First-principles data

According to vdW-DF-cx, BiInTe in P-3m1 has a calculated band gap of 0.00 eV. According to HSE, CoGa2O4 in P4122 has a calculated band gap of 2.80 eV. In the lab, CoGa2O4 (spinel, Fd-3m) shows an optical gap of 3.55 eV (single crystal, pseudo-direct, optical absorption). At the HSE level, CsRbS in P4/nmm shows a calculated band gap of 3.16 eV. At the DD-RSH-CAM with spin-orbit coupling level, ordered ZnSnSb0.5P1.5 in C2 shows a calculated band gap of 0.95 eV. According to HSE, RbGeS2 in Pnma has a calculated band gap of 3.11 eV. At the r2SCANh level, Ag8Cd4TiSi3S16 in I-4m2 shows a calculated band gap of 1.96 eV. According to HSE, BaCN2 in I4/mcm has a calculated band gap of 3.83 eV. At the evGW0 level, potassium tetracyanothallate(III) (KTl(CN)4) in I41/a shows a calculated band gap of 9.39 eV. At the HSE level, La2O(CN2)2 in C2/c shows a calculated band gap of 4.54 eV. According to DD-r2SCANH with spin-orbit coupling, NaPaO3 in Pm-3m has a calculated band gap of 5.17 eV. At the DD-RSH-CAM with spin-orbit coupling level, hafnium(IV) selenide (HfSe2) in P-3m1 shows a calculated band gap of 0.67 eV. Experimentally, it has a band gap of 1.13 eV. At the r2SCAN+rVV10 level, IrAl31Sb8As24 in R3m shows a calculated band gap of 0.36 eV. At the HSE level, ordered Bi2Te1.5Se1.5 in R3m shows a calculated band gap of 0.68 eV. According to r2SCAN+rVV10, α-hafnium oxyphosphate has a calculated band gap of 5.59 eV. At the HSE level, AgCuCdSiSe4 in Pc shows a calculated band gap of 1.46 eV. At the an optimally tuned hybrid with spin-orbit coupling level, monoclinic Y2O3 in C2/m shows a calculated band gap of 6.40 eV. In experiments on Y2O3 (Ia-3), the band gap is 5.6 eV (approximate). According to HSE, monoclinic bismuth manganese trioxide in C2/c has a calculated band gap of 0.37 eV. Measurements on it find a band gap of 0.9 eV (monoclinic distorted perovskite, powder, soft X-ray emission and absorption). At the HSE level, alpha-SrGe(PO4)2 shows a calculated band gap of 6.50 eV. At the an optimally tuned hybrid with spin-orbit coupling level, PbAs2O6 in P-31m shows a calculated band gap of 4.33 eV. According to r²SCAN, Y3Cu7Si4 in C2/m has a calculated band gap of 0.00 eV. According to r²SCAN, ErZr2Sn in Cmcm (remark: 4f levels left out) has a calculated band gap of 0.00 eV. According to TASK, ordered CuGa0.5Al0.5S2 in I-4 has a calculated band gap of 2.40 eV. According to HSE, ordered CuIn0.5Al0.5Te2 in I-4 has a calculated band gap of 1.55 eV. At the G0W0 with spin-orbit coupling level, ordered CdSiAs1.5P0.5 in C2 shows a calculated band gap of 1.86 eV. According to r²SCAN, Bi16TiSn15O56 in P-1 has a calculated band gap of 3.02 eV. At the r²SCAN level, Fe4CoGa in P4/mmm shows a calculated band gap of 0.00 eV. According to r²SCAN, V2AlB6 in P6/mmm has a calculated band gap of 0.00 eV. According to HSE, Cs2AgTaS4 in Fddd has a calculated band gap of 3.50 eV. According to r²SCAN, Sr2Rh3As3 in Immm has a calculated band gap of 0.00 eV. According to HSE, Ba2Sc2O5 in Pbam has a calculated band gap of 4.19 eV. According to HSE, Rb6AlSb3 in P21/m has a calculated band gap of 0.93 eV. According to r²SCAN, nickel(II) metavanadate (NiV2O6) in P-1 has a calculated band gap of 1.66 eV.